1. HfZr2SnSe8 in P-3m1, neutral Sn-on-Hf antisite, 48-atom cell, from the pure elements: optB88-vdW (remark: doubtful: it includes the strain energy of another functional's geometry) energy of formation 3.56 eV
2. Al₂ScY₃N₆ in C2/m: HSE06 Debye temperature ΘD from the average sound velocity 655.5 K
3. Al₂In in P3̄m1, (112̄0) surface plane, film thickness 6.0 Å: r2SCAN vacuum work function 4.20 eV
4. Cu₄Zr₄Si₃GeAs₄ in I4̄2m: r2SCAN volume 16.3 A^3/atom
5. ScNiP in Pnma, (100) surface, 6.3 Å film: r2SCAN calculated band-gap energy 0.00 eV
6. TiO₂-II in Pbcn, rhenium on the titanium site (ReTi), sublattice concentration 1/8: RS-DDH calculated largest gap near EF 1.992 eV, calculated gap between the highest occupied and lowest unoccupied levels 1.992 eV, total spin moment per cell 3 Bohr magnetons, maximum atom-resolved spin moment 2.394 Bohr magnetons [measured: TiO2 (Pbcn): band gap = 3.18 eV (powder, nanostructure, valence-loss EELS and UV-VIS diffuse reflectance)]
7. Mn3PtS8 in R-3m, sheet, 1 layer: r²SCAN+rVV10 ionization potential 6.21 eV
8. InCu₂Ba in P6₃/mmc: PBEsol B0 50 GPa
9. Pd₁₂W in Im3̄: EAM (force field) (remark: without LO-TO splitting) ω_max(Γ) 207 cm^-1
10. Zn₄CdS₄Se in I4̄m2: PBEsol volume 20.8 A^3/atom
11. BiLa₃Se₂ in P3̄m1: r2SCAN cell parameter a 4.464 Å, length of lattice vector c 10.82 Å, mass density 6.964 g cm⁻³, mean nearest-neighbour distance 3.120 Å, min. internuclear distance 3.091 Å
12. RuIn₁₅Sb₁₆ in I4̄3m: optB88-vdW (remark: doubtful: the moment doesn't fit the electron count, so bands are partly filled on this k-mesh) maximum atom-resolved spin moment 0.354 Bohr magnetons
13. MoGaO3 in C2/c, (010) surface, 9.1 Å film: r²SCAN+rVV10 (remark: not the ground state; doubtful: the run may have ended in a false, metastable or unconverged electronic or spin state) electron affinity 4.83 eV
14. SnCo₂Zr₂ in Cmmm, (100) surface plane, film thickness 7.8 Å: LDA calculated band-gap energy 0.00 eV
15. ordered TaAs₀.₄P₀.₆ in P6̄m2, germanium on the arsenic site (GeAs), sublattice concentration 1/6: r²SCAN+SOC (remark: doubtful: it includes the strain energy of another functional's geometry) energy of substitution 1.30 eV
16. K₂TeI₂Br₂ in Fmmm: PET-MAD-S 1.6 (machine-learned potential) volume 39.4 A^3/atom
17. CsClF2 in C2/m, neutral Cl interstitial, 32-atom cell: r2SCAN calculated largest gap near EF 2.601 eV, calculated gap between the highest occupied and lowest unoccupied levels 1.332 eV
18. TaMoSe3Te in Pmm2: LDA density of states within about 0.4 eV of the Fermi energy 0.624 states/eV per atom
19. Pd₃Y₄Ge in Pmm2, neutral hydrogen interstitial defect (Hᵢ), cell size N_atoms = 32: HSE06 density of states within about 0.4 eV of the Fermi energy 0.516 states/eV per atom
20. HgZn3Se4 in Pmn21, Cd substituting for Hg, 1 in 4: r2SCAN cell parameter a 8.167 Å, cell parameter along the b axis 7.070 Å, length of lattice vector c 6.714 Å, average bond length at the dopant site (4 nearest neighbors) 2.646 Å, change in cell volume per atom -0.100 %
21. ZrKSe₂F in P2₁/m: HLE16 (remark: doubtful) CBM effective mass 1.11 m₀
22. MoHfN₂ in Pnma, (010) surface plane, film thickness 6.0 Å: r²SCAN+SOC vacuum work function 3.89 eV
23. SiP in R-3m, sheet, 1 layer: HISS calculated band-gap energy 2.80 eV [measured: bulk SiP (Cmc21): band gap = 1.71 eV]
24. Ga₂SiTe in I4̄2d: r2SCAN formation energy -0.20 eV/atom